Compound & Space group & Method & Result & measured \\
\hline
ScHfNi2 & Amm2 & r2SCAN meta-GGA & V$_{zz}$ at the Sc nucleus -0.89 ×10²¹ V/m²; η$_Q$(Sc) 0.69; magnitude of C$_Q$(Sc) 4.75 MHz; highest nuclear quadrupole resonance frequency of scandium 0.967 MHz; V$_{zz}$ at the Hf nucleus 4.04 ×10²¹ V/m²; η$_Q$(Hf) 0.32 & - \\
PuHfF7 & P21 & r2SCAN+U & V$_{zz}$ at the Hf nucleus 3.22 ×10²¹ V/m²; η$_Q$(Hf) 0.71; magnitude of C$_Q$(Hf) 263 MHz; highest nuclear quadrupole resonance frequency of hafnium 53.3 MHz & - \\
tetragonal RbGeBr$_2$Cl & P4/mmm & r2SCAN+rVV10 & V$_{zz}$ at the Rb nucleus -0.26 ×10²¹ V/m²; η$_Q$(Rb) 0.00; magnitude of C$_Q$(Rb) 0.825 MHz; highest nuclear quadrupole resonance frequency of rubidium 0.412 MHz; V$_{zz}$ at the Ge nucleus 1.14 ×10²¹ V/m²; η$_Q$(Ge) 0.00 & - \\
Ti2InC & R-3m & r2SCAN meta-GGA & V$_{zz}$ at the Ti nucleus 2.73 ×10²¹ V/m²; η$_Q$(Ti) 0.00; magnitude of C$_Q$(Ti) 16.3 MHz; highest nuclear quadrupole resonance frequency of titanium 3.50 MHz; V$_{zz}$ at the In nucleus -25.2 ×10²¹ V/m²; η$_Q$(In) 0.00 & - \\
orthorhombic CrCuFr$_2$Se$_4$ & Fddd & r2SCAN+rVV10 & V$_{zz}$ at the Fr nucleus 10.7 ×10²¹ V/m²; η$_Q$(Fr) 0.93; V$_{zz}$ at the Cu nucleus -2.03 ×10²¹ V/m²; η$_Q$(Cu) 0.21; magnitude of C$_Q$(Cu) 10.8 MHz; highest nuclear quadrupole resonance frequency of copper 5.45 MHz & - \\
orthorhombic MnCsPO$_4$ & Pna2$_1$ & r2SCAN+U & V$_{zz}$ at the Cs nucleus 6.55 ×10²¹ V/m²; η$_Q$(Cs) 0.66; magnitude of C$_Q$(Cs) 0.543 MHz; highest nuclear quadrupole resonance frequency of cesium 0.111 MHz; V$_{zz}$ at the Mn nucleus 1.26 ×10²¹ V/m²; η$_Q$(Mn) 0.14 & - \\
MnFeSiO4 & Pnma & r2SCAN+U & V$_{zz}$ at the Si nucleus 1.36 ×10²¹ V/m²; η$_Q$(Si) 0.79 & - \\
cubic Fe$_2$Nb$_4$C & Fd-3m & r2SCAN meta-GGA & V$_{zz}$ at the Fe nucleus -1.96 ×10²¹ V/m²; η$_Q$(Fe) 0.42; V$_{zz}$ at the C nucleus 0.07 ×10²¹ V/m²; η$_Q$(C) 0.99 & - \\
K2PtCl6-type Rb$_2$TeCl$_6$ & - & r2SCAN+rVV10 & V$_{zz}$ at the Rb nucleus 0.00 ×10²¹ V/m²; V$_{zz}$ at the Te nucleus 0.00 ×10²¹ V/m²; V$_{zz}$ at the Cl nucleus 15.2 ×10²¹ V/m²; η$_Q$(Cl) 0.00; magnitude of C$_Q$(Cl) 30.1 MHz; highest nuclear quadrupole resonance frequency of chlorine 15.0 MHz & quadrupole coupling 30.3 MHz (for Cl, for ³⁵Cl, by solid-state NMR, on a powder) \\
La8GaSb5 & I-4 & r2SCAN+rVV10 & V$_{zz}$ at the Ga nucleus 1.41 ×10²¹ V/m²; η$_Q$(Ga) 0.00; magnitude of C$_Q$(Ga) 5.83 MHz; highest nuclear quadrupole resonance frequency of gallium 2.92 MHz & - \\
trigonal CrZnNaF$_6$ & P-31c & r2SCAN+U & V$_{zz}$ at the F nucleus -7.31 ×10²¹ V/m²; η$_Q$(F) 0.81 & - \\
monoclinic AmFr$_2$F$_7$ & C2/c & r2SCAN meta-GGA & V$_{zz}$ at the Fr nucleus 10.1 ×10²¹ V/m²; η$_Q$(Fr) 0.46 & - \\
rhombohedral Zn$_3$Pd$_3$Mg & R-3m & r2SCAN meta-GGA & V$_{zz}$ at the Mg nucleus 2.46 ×10²¹ V/m²; η$_Q$(Mg) 0.00; magnitude of C$_Q$(Mg) 11.9 MHz; highest nuclear quadrupole resonance frequency of magnesium 3.56 MHz; V$_{zz}$ at the Pd nucleus 9.17 ×10²¹ V/m²; η$_Q$(Pd) 0.13 & - \\
Li2PbMnF6 & R3 & r2SCAN+U & V$_{zz}$ at the Pb nucleus 7.65 ×10²¹ V/m²; η$_Q$(Pb) 0.00; V$_{zz}$ at the Mn nucleus 1.30 ×10²¹ V/m²; η$_Q$(Mn) 0.00; magnitude of C$_Q$(Mn) 10.4 MHz; highest nuclear quadrupole resonance frequency of manganese 3.12 MHz & - \\
Ta2VRu5 & Pbam & r2SCAN meta-GGA & V$_{zz}$ at the Ta nucleus -4.91 ×10²¹ V/m²; η$_Q$(Ta) 0.98; magnitude of C$_Q$(Ta) 376 MHz; highest nuclear quadrupole resonance frequency of tantalum 72.2 MHz; V$_{zz}$ at the V nucleus 3.43 ×10²¹ V/m²; η$_Q$(V) 0.60 & - \\
Rb2Tl2RhO6 & C2/m & r2SCAN meta-GGA & V$_{zz}$ at the Rh nucleus 6.52 ×10²¹ V/m²; η$_Q$(Rh) 0.30 & - \\